DFT results

Formula & Space group & Case & experimental value & Theory & Remark & Result \\
\hline
indium antimonide & - & - & volume 34.12 Å³/atom (diffraction) & PBEsol & - & cell volume per atom 34.6 A^3/atom \\
Al$_4$CuIr$_5$ & P4/mmm & on the lattice of Ni5CuAl4 & - & r2SCAN & - & ρ(300 K) 4.0 μΩ-cm \\
ordered RbK0.5Na0.5PtC2 & No. 8 & - & - & PBEsol & doubtful & mean electronic dielectric constant ε$_∞$ 8.901; n$_∞$ (orientational average) 2.983 \\
InNi$_2$Ti & Fm-3m & - & formation enthalpy -114 kJ/mol (298 K, direct reaction calorimetry) & PBEsol & - & E$_f$ -0.38 eV/atom \\
BaBrSe & Immm & on the lattice of BaSeI & - & HSE06 & - & computed smallest direct gap 3.038 eV \\
Ba$_4$LiZn & P4/mmm & - & - & HSE06 & - & E$_f$ -0.05 eV/atom \\
antiperovskite InNTi$_3$ & - & +3% uniaxial strain along [001] & - & r2SCAN & without LO-TO splitting & top zone-centre optical mode 608 cm^-1 \\
Ga$_3$InP$_3$Sb & P3m1 & - & - & HSE06 & - & computed electronic band gap 0.36 eV \\
Al$_6$BInN$_8$ & P3m1 & - & - & r2SCAN & - & cell volume per atom 10.5 A^3/atom \\
B$_2$C$_8$HgN$_8$ & P-3m1 & +3% biaxial strain in the (0001) plane, other dimensions held & - & HSE06+D3 & - & computed electronic band gap 6.58 eV \\
Al$_3$As$_5$GaIn & Imm2 & - & - & r2SCAN & - & hole eff. mass (directional harmonic avg.) 0.212 m0 \\
Li$_3$PSSe$_3$ & Cm & - & - & MVS & - & computed electronic band gap 2.75 eV \\